First-principles data

According to r2SCAN, Cd₂Pd₂Ba₃ (Immm) (fixed Ba₃Pd₂Zn₂ cell) has a mean density of states in a window of roughly ±0.2 eV centred on EF of 0.517 states/eV per atom.

According to LAK, SnAlFe (I4mm) ((001) biaxial strain, ε = +2.25%) has a net spin moment of 0.71 μ_B/atom.

At the PBEsol level, trirutile-type lithium hexafluorotitanate shows a lowest q = 0 optical phonon frequency ν_opt (minus sign if imaginary) of 70.16 cm^-1, an average high-frequency dielectric constant of 2.494, a n_avg (long-wavelength limit, mean over directions) of 1.579 and a Δn (ne − no) of 0.022.

According to LDA, Fe₃Pd₂Co₃ (P3m1) (remark: doubtful) has a net spin moment of 0.52 μ_B/atom.

According to PBEsol, V₂CaO₄ (Fd3̄m) has a cell volume per atom of 11.7 A^3/atom. When V2CaO4 (Pnma) is measured, the volume is 10.54 Å³/atom (diffraction).

According to HSE06, Ag₃K₃SbAs (R3m) (under 3 GPa pressure) has a lattice parameter a of 5.931 Å, a unit-cell parameter c of 21.49 Å, a D_calc of 4.851 g/cm³, a mean nearest-neighbour distance of 2.893 Å, a d_min(K–first shell) of 3.211 Å and a longest center-to-vertex distance in the K coordination polyhedron of 4.088 Å.

According to r²SCAN+D3(BJ)-ATM, C₄H₂N₄S₄ (C2/c) (under 1.5 GPa pressure) has an electron effective mass of 2.68 m_e.

According to EAM (force field), Ni₂FeTi (I4/mmm) (fixed TiFePt₂ cell) has a C44 of 36.88 GPa, a Hill-averaged Poisson ratio of 0.384, a longitudinal sound speed in the polycrystalline material of 3.899 km s⁻¹, a shear sound speed (polycrystalline) of 1.690 km s⁻¹ and a θD^el of 233.8 K.

According to MS1, InCoPd₂ (P4/mmm) has a cell volume per atom of 15.3 A^3/atom.

At the r²SCAN+rVV10 level, SbAlCl6 (C2/m) (remark: doubtful: it includes the strain energy of another functional's geometry) shows a heat of formation of -1.41 eV/atom.

At the PBEsol level, Mn₃STe₂ (P3m1) (fixed Zn₃STe₂ cell) shows a mean density of states in a window of roughly ±0.4 eV centred on EF of 0.881 states/eV per atom, a spin polarization ratio near the Fermi energy of -49.43 % and a maximum local spin moment of 4.217 μ_B.

At the B3PW91 level, cesium diuranate (C2/m) ((001) biaxial strain, ε = +2.25%) shows a computed Eg (direct) of 3.745 eV.

At the LDA level, ZnCd₅S₂Te₄ (Cm) shows a computed Eg (direct) of 0.398 eV.

At the B1WC level, tin monoxide (Pmn2₁) shows a computed energy band gap of 2.22 eV. When SnO (P4/nmm) is measured, the band gap is 0.7 eV (indirect, optical absorption).

According to HSE06, CuIn2Bi (R3m) (at 6 GPa) has a computed energy band gap of 0.00 eV.

According to r2SCAN, BiSnAg (Cm) (remark: doubtful: it includes the strain energy of another functional's geometry) has a heat of formation of 0.14 eV/atom.

According to PBEsol, FeSb2O6 (P-31c) has a heat of formation of -1.36 eV/atom.

According to TM, In₄B₃P₇ (Imm2) (under 6 GPa pressure) has a computed Eg (direct) of 0.411 eV.

According to HSE06, AlCo₆Ni (P4/mmm) has a mean density of states in a window of roughly ±0.2 eV centred on EF of 0.278 states/eV per atom, a spin polarization ratio near the Fermi energy of -32.77 % and a maximum local spin moment of 2.103 μ_B.

According to optB88-vdW, Al₄AsSb₃ (I4̄2m) has a heat of formation of -0.31 eV/atom.

At the PBEsol level, LiSnNO (Pmmn) (on the lattice of LiTiNO) shows a mean nearest-neighbour distance of 2.009 Å and an average distance from the Sn site to its 6 nearest neighbors of 2.087 Å.

At the PBEsol level, Al₄Co₃Pt (Im3̄m) shows a computed energy band gap of 0.00 eV.

At the PBEsol level, Fe₄Sc₂SiGeC₂ (Amm2) (remark: doubtful: the average over energy may be far from the value at the Fermi level itself, and can even change the other way) shows a mean density of states in a window of roughly ±0.2 eV centred on EF of 0.896 states/eV per atom.

At the r2SCAN level, NiCo2CuAl4 (R-3m) shows a lattice parameter a of 4.048 Å, a unit-cell parameter c of 19.89 Å, a D_calc of 6.141 g/cm³ and a mean nearest-neighbour distance of 2.456 Å.